At the HSE06@PBE level, PbZrO3 [P4mm] (under biaxial strain of +2% in the (001) plane) shows a calculated bandgap of 3.13 eV. At the PBE+D3(BJ) level, ZrSnAs2I2 [P2/m] (under biaxial strain of +1% in the (100) plane) shows a calculated bandgap of 0.00 eV. According to HSE06, a freestanding sheet of SbVTe4 has a calculated bandgap of 0.00 eV. According to r2SCAN0, 2H β-GaSe ((0001) in-plane biaxial strain of -2.25%, no out-of-plane cell relaxation) has a calculated bandgap of 2.80 eV. When unstrained GaSe (P63/mmc) is measured, the band gap is 2.0 eV. According to HSEsol, a freestanding sheet of BP has a calculated bandgap of 1.36 eV. At the HSE06 level, Sn4Hg2Se3Te3 [P2/m] (at 4 GPa) shows a calculated bandgap of 0.00 eV. At the GW (G₀W₀@PBE) level, KH2PO3S [Cm] shows a calculated bandgap of 7.35 eV. According to PBE0, LuTaO4 [P-4m2] has a calculated bandgap of 4.86 eV. At the r2SCAN level, Hf2SiGe [C2/m] (fixed Ti2SiGe cell) shows a calculated bandgap of 0.00 eV. According to LDA, ZnSnO2 [P4mm] has a calculated bandgap of 1.21 eV. At the WC level, BaSrTi2O6 [Fm-3m] (+3% biaxial strain in the (001) plane) shows a calculated bandgap of 1.60 eV. In the lab, BaSrTi2O6 (alloy, Pm-3m) shows a band gap of 3.46 eV (film, optical absorption edge). At the PBE0@PBE level, HfSiO4 [P21/c] (fixed GeSiO4 cell) shows a calculated bandgap of 6.37 eV. When unstrained HfSiO4 (amorphous) is measured, the band gap is 6.0 eV. According to GW (G₀W₀@PBE), chair graphane (CH) has a calculated bandgap of 5.73 eV. At the vdW-DF-C09 level, NbTiGe2 [Cmmm] shows a calculated bandgap of 0.00 eV. At the vdW-DF-cx level, Na3VAs2Cl2 [Fmm2] (under an applied pressure of 2 GPa) shows a calculated bandgap of 0.29 eV. According to WC, Y2Sc3N5 [C2/m] has a calculated bandgap of 0.00 eV.